First-principles data

With r2SCAN+rVV10, we obtain for Ca2MgCu2 [C2/c] a ΔHf of -0.08 eV per atom.

Calculations on Ti2ReIn [Fm-3m] with r2SCAN meta-GGA yield a ΔHf of -0.28 eV per atom.

Calculations on Co4Ga3Ge [R3] with r2SCAN meta-GGA yield a ΔHf of -0.11 eV per atom.

With r2SCAN meta-GGA, we obtain for Ti5Ge3 [P63/mcm] a ΔHf of -0.75 eV per atom. Experiment gives Ti5Ge3 (P63/mcm) a formation enthalpy of -558 kJ/mol (give or take 0.052, by the third law with an estimated entropy, at 298 K, by Knudsen effusion mass spectrometry).

With DFT (PBEsol), we obtain for Zr8N7 [C2/m] a ΔHf of -1.84 eV per atom.

Calculations on Ba4BiO6 [R-3c] with r2SCAN meta-GGA yield a ΔHf of -2.39 eV per atom.

With r2SCAN+rVV10, we obtain for calcite-type indium borate a ΔHf of -2.34 eV per atom.

With r2SCAN+rVV10, we obtain for cadmium chloride [I-42d] a ΔHf of -1.31 eV per atom. When CdCl2 (C19, R-3m) is measured, the formation enthalpy is -391.5 kJ/mol (298.15 K).

With r2SCAN meta-GGA, we obtain for Gd3V2N6 [I4/mmm] a ΔHf of -1.53 eV per atom.

Calculations on Sc2Te5O13 [P-1] with HSE06+D3 yield a ΔHf of -1.73 eV per atom.

Calculations on Ag6InSb [Pmm2] with DFT (PBEsol) yield a ΔHf of -0.03 eV per atom.

Calculations on CaCoSi4O10 [P4/ncc] with r2SCAN+U yield a ΔHf of -2.94 eV per atom.

Calculations on Sr7Cu8TiO16 [I4/mmm] with r2SCAN+U yield a ΔHf of -1.96 eV per atom.

With r2SCAN meta-GGA, we obtain for HoCr4Al8 [I4/mmm] a ΔHf of -0.30 eV per atom.

Calculations on TaNi2Te3 [P21/m] with r2SCAN+rVV10 yield a ΔHf of -0.38 eV per atom.

Calculations on NaMgBO3 [C2/c] with r2SCAN meta-GGA yield a ΔHf of -2.63 eV per atom.